Within r2SCAN, NaBiS2 (I41/amd) (+2% biaxial strain in the (001) plane) is found to have a hole mass (harmonic mean over directions) of 0.191 m_e, an energy relative to the unstrained cell of 8.757 meV/atom and a mean in-plane stress, positive in tension of 2.941 GPa. Pd4GeSi (C2/m) (ε_biax = -3.6% in the (001) plane) was studied in PBEsol, where its density of states within about 0.2 eV of the Fermi level equals 0.384 states/eV per atom, its energy relative to the unstrained cell equals 25.53 meV/atom and its mean in-plane stress, positive in tension equals -6.638 GPa. Within PBE+D4, Al2LuLaO6 (I-42m) (ε_biax = +2% in the (001) plane) is found to have a mean electron effective mass of 0.69 electron masses. MgZnSe2 (P3m1) (-0.8% biaxial strain in the (0001) plane) was studied in PBEsol, where its strain normal to the (0001) plane equals 0.615 %. Pb4GeSn3 (P2) was studied in revTPSS, where its volume equals 36.8 Å³ per atom. HgCdTe2 (P-4m2) (ε_biax = -1% in the (100) plane) was studied in Stillinger-Weber (force field), where its energy relative to the unstrained cell equals 1.502 meV/atom and its mean in-plane stress, positive in tension equals -0.715 GPa. Bi2Lu2AsCl (P3m1) was studied in r2SCAN+D3(BJ), where its formation energy equals -0.75 eV per atom. Within CHGNet 0.3.0 (machine-learned potential), NaCl-type strontium monotelluride (ε_biax = -3.6% in the (111) plane) is found to have an energy relative to the unstrained cell of 7.112 meV/atom and a mean in-plane stress, positive in tension of -0.966 GPa. TiGe2 (titanium digermanide) (I4/mmm) was studied in MACE-MPA-0 (machine-learned potential), where its energy relative to the Fddd structure equals 141.9 meV/atom. TiHfB2 (Pmc21) (ε_biax = -1.5% in the (001) plane) was studied in PBE, where its density of states within about 0.2 eV of the Fermi level equals 0.488 states/eV per atom, its energy relative to the unstrained cell equals 7.590 meV/atom and its mean in-plane stress, positive in tension equals -7.147 GPa. PtCoFe2 (P-6m2) was studied in SevenNet-0 (machine-learned potential), where its formation energy equals 0.00 eV per atom. A two-dimensional structure of BiSbTe3 was studied in r2SCAN, where its ionization potential equals 5.37 eV. Within PET-OMat-S+D3(BJ) (machine-learned potential), Mo3WS6Se2 (P3m1) (ε_biax = +4.5% in the (0001) plane) is found to have a volume of 19.3 Å³ per atom. Within SevenNet-0 (machine-learned potential), Ta2YCs2O8 (P4/mmm) is found to have a formation energy of -2.55 eV per atom. Within PBE, Li4TiO4 (lithium orthotitanate) (Cmcm) (+1% strain applied along the [001] axis) is found to have an energy relative to the unstrained cell of 0.360 meV/atom and a uniaxial stress, positive in tension of 1.200 GPa. HfTiS2Se2 (C2) was studied in PBEsol, where its density equals 4.524 g/cm³, its mean distance to the nearest neighbour equals 2.321 Å, its lattice constant a equals 7.950 Å, its lattice constant b equals 10.36 Å, its lattice constant c equals 5.621 Å and its β of the conventional cell equals 134.7 °. Within PBEsol, TiHfAl4O10 (Amm2) (ε_biax = -1.2% in the (001) plane) is found to have a hole mass (harmonic mean over directions) of 0.994 m_e, an energy relative to the unstrained cell of 3.852 meV/atom and a mean in-plane stress, positive in tension of -4.593 GPa. Fe3Co2Pd (P4/mmm) was studied in PET-OMat-S (machine-learned potential), where its bulk modulus equals 173 GPa. Experimentally, ZnSe (F-43m) has a transverse speed of sound of 2.46 km/s and a Debye temperature of 278.5 K (from elastic constants, ultrasonic elastic constants at low temperature). zinc-blende ZnSe (F-43m) was studied in PBE+D3(BJ), where its transverse speed of sound in a polycrystal equals 2.274 km/s and its elastic Debye temperature equals 267.7 K. Within HSE06@PBE, a two-dimensional structure of NbBiS2Se2 (under an in-plane biaxial strain of +3%) (remark: doubtful) is found to have an electron affinity of 4.56 eV. Within LDA, NbW2MoSe8 (P-6m2) (on the lattice of NbW2MoS8) is found to have a calculated band gap of 0.00 eV. Experimentally, unstrained SiC (R3m) has a volume of 10.35 Å³/atom (diffraction). Within PBEsol, 4H-carborundum (ε_biax = +3% in the (0001) plane) is found to have a volume of 10.9 Å³ per atom. Within rSCAN, TiHf4C2N3 (R3m) (-1.5% strain applied along the [0001] axis) is found to have a density of states within about 0.2 eV of the Fermi level of 0.241 states/eV per atom. antiperovskite Sc3InC (Pm-3m) was studied in PBEsol, where its volume equals 18.3 Å³ per atom.